DFT results

- Mn3Si (space group Fm-3m): PET-OMATPES (a learned potential that was trained on r2SCAN), at its own relaxed structure and not DFT's formation energy from the elements -0.31 eV per atom; vs measured: formation enthalpy -103 kJ/mol (298 K)
- mullite-type BiMn2O5: PBE+D3 (remark: in its own antiferromagnetic order) net spin moment 0.00 μ_B/atom
- alpha-molybdenum disilicide: PET-OMat (a learned potential that was trained on PBE), at its own relaxed structure and not DFT's mean atomic volume 13.6 Å³ per atom; vs measured: volume 13.42 Å³/atom (diffraction)
- KAg11V4O16 (space group Pbca, No. 61): r2SCANh unit-cell parameter a 10.435 angstrom, lattice constant b 16.629 angstrom, lattice parameter c 10.637 angstrom
- ε-iron monosilicide: vdW-DF-cx spin magnetic moment of Fe 0.00 Bohr magnetons
- lead sesquioxide (Pb2O3) (space group P2_1/c, No. 14): HSE06 unit-cell parameter a 7.611 angstrom, lattice constant b 5.651 angstrom, lattice parameter c 7.881 angstrom, interaxial angle β 112.93 deg
- Pb2NbO2(SeO3)2Cl (space group P2_1, No. 4), on the r2SCAN structure: r2SCAN with spin-orbit coupling calculated VBM–CBM gap 2.76 eV; vs measured: Pb2NbO2(SeO3)2Cl (monoclinic): band gap 3.67 eV
- B2 RuGa: r2SCANh formation energy from the elements -0.39 eV per atom; vs measured: formation enthalpy -70.8 kJ/mol (powder, high-temperature direct synthesis calorimetry)
- half-Heusler lithium zinc phosphide: LAK mean atomic volume 16.0 Å³ per atom; vs measured: volume 16.08 Å³/atom (diffraction)
- ErBiW2O9 (space group Pnma, No. 62), on the r2SCAN structure: B3LYP (remark: 4f levels left out) calculated VBM–CBM gap 4.56 eV
- B2 rhodium aluminide: PET-OMat (a learned potential that was trained on PBE), at its own relaxed structure and not DFT's formation energy from the elements -1.08 eV per atom; vs measured: formation enthalpy -212.7 kJ/mol (powder, direct synthesis calorimetry)
- CsCl-type LuPd (space group Pm-3m): r2SCAN mean atomic volume 20.1 Å³ per atom; vs measured: volume 20.04 Å³/atom (diffraction)